At the r²SCAN+rVV10 level, Nb2MoTe4 (P63/m) shows a net moment of 0.00 μB per atom. According to r²SCAN+rVV10, MnP2 (Pnnm) has a largest atomic moment of 1.61 μB, a magnetisation of 0.00 T, a size of the spin polarisation at Fermi level of 0.00 % and a lead of parallel spins over the best other order of -41.8 meV per magnetic atom. According to r²SCAN+DMFT at 600 K with a fixed double counting, SrNi5P3 (Cmcm) has a magnetic ions' share of the states at the poorer edge of the gap by DMFT, taken as 0 if there is no gap or a wide band sets it of 0.00 %. At the r2SCAN level, IrMg3O6 (R-3) shows a largest atomic moment of 1.18 μB, a magnetisation of 0.00 T and a lead of parallel spins over the best other order of -59.9 meV per magnetic atom. According to PBEsol, the (111) surface of NbVMn4 (F-43m) (no spin) has a surface energy of 3.42 J/m². At the r²SCAN+rVV10 level, Zr3O7 (P2_1/c) shows an energy of formation of -3.36 eV per atom. According to r2SCAN, YAl(BO3)2 (P63/m) has a bulk modulus of 180 GPa. According to r2SCAN, a (131)-oriented CoCeB4 surface (Cmmm) has a work function of 3.47 eV. According to r²SCAN+rVV10, HgBeSe2 (P3121) has an energy of formation of -0.47 eV per atom. At the r2SCAN level, Co2O5P (C2/c) shows a net moment of 0.00 μB per atom. According to r2SCAN, RuIn2BaO6 (P6_3/mmc) (remark: the magnetic order is undecided) has a largest atomic moment of 0.96 μB and a magnetisation of 0.00 T. At the r²SCAN+U+rVV10 level, SnTi2O4 (I4_1/a) shows a volume of 13.1 Å³ per atom. According to r2SCAN, AgIr (R-3m) has a volume of 15.5 Å³ per atom. According to r²SCAN+DMFT at 600 K with a fixed double counting, paramagnetic, VNb4Te4 (Cm) (double counting: fixed, bands: r2scan, kelvin: 600) has a paramagnet's gap by DMFT of 0.0 eV, a paramagnet's largest lasting local moment along one axis by DMFT of 1.11 μB and a largest instantaneous local moment along one axis by DMFT of 2.08 μB. According to r²SCAN+rVV10, MoNbCo2S6 (P6_3/mmc) has a largest atomic moment of 1.52 μB, a magnetisation of 0.00 T, a size of the spin polarisation at Fermi level of 0.00 % and a lead of parallel spins over the best other order of -90 meV per magnetic atom. At the r²SCAN+U level, Ni2SiO4 (Pnma) shows a largest atomic moment of 1.72 μB, a magnetisation of 0.00 T and a lead of parallel spins over the best other order of -4.4 meV per magnetic atom. When Ni2SiO4 (Pnma) is measured, the ordered moment is 2.03 μB (for Ni, 2 K, neutron powder diffraction). At the r2SCAN level, ZnCu3O4 (P-43n) shows a volume of 10.1 Å³ per atom. At the r²SCAN+rVV10 level, GeSi2N4 (P-3m1) shows a density of 4.41 g/cm³ and a cohesive energy of 5.56 eV/atom. At the r²SCAN+U level, CuCoScF7 (P1) shows a density of 4.08 g/cm³ and an energy above competing phases of 22 meV/atom. According to r²SCAN+rVV10, CdRbAs (P4/nmm) has a bulk modulus of 29 GPa. According to r2SCAN, TiCuBa2N3 (Pmma) has a volume of 18.7 Å³ per atom. At the r2SCAN level, CuTe2Cl (P2_1/c) shows an energy of formation of -0.36 eV per atom. At the r2SCAN level, Zn3GeO5 (P2) shows a calculated band gap of 1.82 eV. At the r²SCAN+U level, Fe7O11 (C2/c) shows an energy of formation of -1.60 eV per atom. At the r²SCAN+rVV10 level, Bi2CrSbS6 (Pmn21) shows a net moment of 0.30 μB per atom. At the r²SCAN+rVV10 level, GaGeBi2 (Pm) shows a volume of 30.4 Å³ per atom. At the r2SCAN level, a (11-1)-oriented Ti3Cu4O8 surface (P2/m) shows a surface energy of 0.66 J/m². At the r2SCAN level, NbZr2YO8 (Fmm2) shows an energy of formation of -3.57 eV per atom. According to a test of r²SCAN+U's magnetic order (no splitting calculated), MnFeO5P (C2/c) has a mean altermagnetic splitting in HSE06 of 0.000 eV. According to derived from the RPA on the spins' coupling (on r²SCAN+U's orbitals), MnNiLa2O6 (P-62c) has a lead of the best antiparallel order over parallel spins by the RPA of 44 meV per magnetic atom. According to r²SCAN+U, CoNbF6 (I4/mmm) has an energy of formation of -2.85 eV per atom. At the derived from DFT (r²SCAN) level, CaCN2 (R-3m) shows a band gap of the r2SCAN run from which G0W0 starts of 3.99 eV.